Calculated properties

compound  symmetry  system  theory  remark  result  experiment
Sr₂AgGa  P4/mmm  -  r2SCAN meta-GGA  -  near-Fermi-level density of states (DOS, window half-width ≈ 0.4 eV) 0.666 states/eV per atom  -
In3Al3PAs5  P1  -  r2SCAN meta-GGA  -  computed maximum bandgap in the neighbourhood of the Fermi energy 1.264 eV; computed energy separation between the highest filled and lowest empty states 1.264 eV  -
Ca2LaAg2Ge2  R-3m  (11-20) surface, 6.8 Å film  HSE06 hybrid DFT  doubtful: it includes the strain energy of another functional's geometry  surface energy γ 0.9 J/m²  -
Ca₂Cu₇Al₃  P2/m  -  vdW-DF-cx  -  near-Fermi-level density of states (DOS, window half-width ≈ 0.4 eV) 0.437 states/eV per atom  -
ZnGeSn₂O₆  R3  bismuth dopant on a germanium site, site fraction 1/4  HSE06 hybrid DFT  -  computed maximum bandgap in the neighbourhood of the Fermi energy 1.768 eV; computed energy separation between the highest filled and lowest empty states 0.000 eV  -
(010) CrRh₂ surface  Cmcm  13.7 Å slab  DFT-LDA  -  near-Fermi-level density of states (DOS, window half-width ≈ 0.2 eV) 1.296 states/eV per atom  -
(100) Mg₂CdZnO₄ surface  I4̄2m  4.7 Å slab  DFT-LDA  -  computed Eg 0.2 eV  -
Y₃Ag₃SnSe₈  R3̄m  neutral vacant yttrium site, 30-site supercell, all Δμ = 0 relative to the elemental phases  DFT (PBEsol)  -  energy of formation 6.0 eV  -
millerite (NiS)  R3m  -  PET-OMat-S (machine-learned potential)  -  cell volume per atom 14 Å³/atom  volume 14.02 Å³/atom (diffraction)
TaNb2Mo5C8  Pm  -  HSE06 hybrid DFT  doubtful: it includes the strain energy of another functional's geometry  ΔH_mix relative to Ta₃NbC₄ (Fmm2) and NbMo₃C₄ (Fmm2) 1.842 meV atom⁻¹  -
Ga₇Al₃  P1̄  germanium dopant on a gallium site (site 4 of 4), site fraction 1/28  DFT (PBEsol)  doubtful: the cells may differ in a second way, such as a distortion that only some of them made, so their differences needn't come from the stated change  near-Fermi-level density of states (DOS, window half-width ≈ 0.4 eV) 0.368 states/eV per atom  -
Ba₂HfOS₃  Immm  -  MACE-MPA-0 (machine-learned potential)  -  incompressibility 60 GPa  -
Co4NiCu3  R-3m  neutral Co vacancy (next to 6 Co, 4 Cu and 2 Ni), 32-atom cell, from the pure elements  DFT (PBEsol)  -  energy of formation 1.8 eV  -
Ba₂Sr₂PBr₅  Immm  -  r2SCAN meta-GGA  doubtful: two programs disagree under PBEsol  cell volume per atom 36 Å³/atom  -
CaCo₂P₂  -  slab cut parallel to the (100) plane, ~8 Å thick, indexed on the ordered crystal's axes, outermost Ca replaced by Sr  DFT (PBEsol)  -  near-Fermi-level density of states (DOS, window half-width ≈ 0.2 eV) 0.803 states/eV per atom  -
Ga₅Sb₃Se₃  Pmm2  -  PET-OMat-S (machine-learned potential)  -  polycrystalline shear modulus in the Voigt-Reuss-Hill approximation 19.14 GPa; Hill Young's modulus EH 47.63 GPa; maximum zone-centre vibrational frequency of the computational cell 257.4 cm^-1; Hill-averaged Poisson ratio 0.244; polycrystalline longitudinal elastic wave velocity vl 3.407 km s⁻¹; transverse acoustic velocity vT in polycrystalline form 1.982 km s⁻¹  -